{"formula": "orthorhombic Ag₅Pd", "sg": "Cmmm, No. 65", "xc": "optB88-vdW", "remark": "doubtful: it includes the strain energy of another functional's geometry", "formation energy per atom [eV per atom]": -0.04}
{"formula": "trigonal SeSn₂Te₃Zn₂", "sg": "P3m1, No. 156", "xc": "r²SCAN-L", "remark": "doubtful: it includes the strain energy of another functional's geometry", "formation energy per atom [eV per atom]": -0.29}
{"formula": "rhombohedral AsGa₃N₂", "sg": "R32, No. 155", "xc": "r²SCAN+rVV10", "formation energy per atom [eV per atom]": -0.13}
{"formula": "orthorhombic AlNbO₄", "sg": "Cmcm, No. 63", "xc": "RPA@r²SCAN", "formation energy per atom [eV per atom]": -2.87}
{"formula": "tetragonal Cl₆KRbTi", "sg": "I4̄, No. 82", "xc": "DFT-PBEsol", "formation energy per atom [eV per atom]": -1.88}
{"formula": "monoclinic Cl₃F₃SiSn", "sg": "C2/m, No. 12", "xc": "SevenNet-l3i5+D3(BJ) (machine-learned potential)", "formation energy per atom [eV per atom]": -1.67}
{"formula": "Fr8HfZrTe8", "sg": "Amm2", "xc": "DFT-r2SCAN", "formation energy per atom [eV per atom]": -1.23}
{"formula": "tetragonal Cr₅Ga₂Ti", "sg": "P4̄m2, No. 115", "xc": "DFT-r2SCAN", "formation energy per atom [eV per atom]": 0.09}
{"formula": "trigonal C₂CrN₂W₃", "sg": "P3m1, No. 156", "xc": "MACE-MPA-0 (machine-learned potential)", "formation energy per atom [eV per atom]": -0.09}
{"formula": "Sc2Se2Te", "sg": "Immm", "xc": "DFT-HSE06", "formation energy per atom [eV per atom]": -1.77}
{"formula": "orthorhombic Au₃Ti", "sg": "Pmmn, No. 59", "xc": "DFT-HSE06", "remark": "doubtful: it includes the strain energy of another functional's geometry", "formation energy per atom [eV per atom]": -0.30}
{"formula": "rhombohedral C₂CoLiO₆", "sg": "R3̄, No. 148", "xc": "DFT-PBEsol", "formation energy per atom [eV per atom]": -1.49}
{"formula": "trigonal BiGeI₆Rb", "sg": "P312, No. 149", "xc": "PET-OMat-S+D3(BJ) (machine-learned potential)", "formation energy per atom [eV per atom]": -0.93}
{"formula": "orthorhombic Ru₆Si₅Ti", "sg": "Cmmm, No. 65", "xc": "r²SCAN+SOC", "remark": "doubtful: it includes the strain energy of another functional's geometry", "formation energy per atom [eV per atom]": -0.74}
{"formula": "tetragonal Br₂Cl₄K₂Mn", "sg": "I4/mmm, No. 139", "xc": "DFT (LDA)", "remark": "doubtful: it includes the strain energy of another functional's geometry", "formation energy per atom [eV per atom]": -1.52}
{"formula": "orthorhombic Ca₃CdS₄", "sg": "Pmmm, No. 47", "xc": "DFT-PBEsol", "formation energy per atom [eV per atom]": -1.78}
{"formula": "trigonal AsBaO₆V", "sg": "P3̄1m, No. 162", "xc": "DFT-r2SCAN", "formation energy per atom [eV per atom]": -2.38}
{"formula": "L12 Fe₃Ga", "sg": "Pm3̄m, No. 221", "xc": "DFT-HSE06", "remark": "doubtful: it includes the strain energy of another functional's geometry", "formation energy per atom [eV per atom]": -0.11}
{"formula": "rhombohedral HfMoS₆Ti", "sg": "R3, No. 146", "xc": "MACE-MPA-0 (machine-learned potential)", "remark": "doubtful: it includes the strain energy of another functional's geometry", "formation energy per atom [eV per atom]": -1.11}
{"formula": "cubic Au₄SnSr", "sg": "F4̄3m, No. 216", "xc": "DFT-r2SCAN", "formation energy per atom [eV per atom]": -0.41}
{"formula": "monoclinic Ga₃Ir₇", "sg": "C2/m, No. 12", "xc": "DFT-HSE06", "formation energy per atom [eV per atom]": -0.13}
{"formula": "orthorhombic CoFeRhV", "sg": "Pmmm, No. 47", "xc": "DFT (LDA)", "remark": "doubtful: it includes the strain energy of another functional's geometry", "formation energy per atom [eV per atom]": -0.26}
{"formula": "rhombohedral N₃Rb", "sg": "R3̄m, No. 166", "xc": "RPA@r²SCAN", "remark": "doubtful: it includes the strain energy of another functional's geometry", "formation energy per atom [eV per atom]": 0.01, "experimental value": "N3Rb (I4/mcm): formation enthalpy = -0.4184 kJ/mol (298 K, tabulated standard enthalpy of formation)"}
{"formula": "PbSnTe2", "sg": "P-1", "case": "P-1 order", "xc": "DFT-PBEsol", "formation energy per atom [eV per atom]": -0.32}